Simulation summary

Formula, Space group, System, Functional, Remark, Atomic volume [Å^3/atom], measured
BaCaAg₄S₄, "C2/m, monoclinic", -, hybrid DFT (HSE06), -, 22.7, -
In₂GaAlAs₄, "P3m1, trigonal", -, BEEF-vdW, -, 27.0, -
Ta2Mo2S7Se, P3m1, -, rVV10, -, 19.7, -
zinc-blende CdS, F-43m, +2% biaxial strain in the (111) plane, WC, -, 25.4, unstrained CdS (F-43m): volume = 24.81 Å³/atom (diffraction)
InSnSb, "P6₃mc, hexagonal", -, DFT-PBEsol, -, 28.9, -
TiPd₂O₆, "P3̄1m, trigonal", -, DFT-PBEsol, -, 10.2, -
WHf₃O₈, "P6̄m2, hexagonal", -, rVV10, -, 12.9, -
monoclinic copper germanium sulfide, -, -, PET-OMat-S (machine-learned potential), -, 18.8, -
CaThI₆, "C2/m, monoclinic", -, HSE06+D3(BJ), -, 41.8, -
LaSnC, "P4/nmm, tetragonal", -, HISS+SOC, -, 23.8, -
CuAgGa₂Br₈, "C2, monoclinic", -, r2SCAN+D3(BJ), -, 30.0, -
LaMn₂Si₂, "I4/mmm, tetragonal", -, DFT (r2SCAN), doubtful, 17.4, volume = 17.96 Å³/atom (diffraction)
BaSrIr2Ge6, Amm2, -, DFT (r2SCAN), -, 20.8, -
LaPdCuGa, R3m, -, vdW-DF-cx, -, 19.7, -
rhombohedral barium titanate, "R3m, rhombohedral", -0.8% biaxial strain in the (11-20) plane, DFT (r2SCAN), -, 12.9, unstrained BaTiO3 (R3m): volume = 12.83 Å³/atom (diffraction)
CaTi₂N₃, "Immm, orthorhombic", -, DFT-PBEsol, -, 11.6, -
Sr₂Li₂HfSe₅, "C2/m, monoclinic", -, PET-OMAD-S (machine-learned potential), -, 23.7, -
Rb₂SBr₆, "Fm3̄m, cubic", -, DFT (r2SCAN), -, 32.0, -
InGa₃AlSb₅, "R3m, rhombohedral", -1% biaxial strain in the (0001) plane, r2SCAN+SOC, -, 29.8, -
Sr₂Sc₂O₅, "C2/m, monoclinic", at 10 GPa, DFT (r2SCAN), -, 13.1, -
Al₂NP, "P3m1, trigonal", -, HSEsol, -, 14.7, -
NbRuIrCu, "Pmmm, orthorhombic", -, DFT (LDA), -, 13.7, -
Na₂TlPSe₄, "I4̄2m, tetragonal", at 6 GPa, DFT-PBEsol, -, 22.8, -
Mg₂Hg₃Zn₃S₈, "P3m1, trigonal", -, DFT (r2SCAN), -, 22.7, -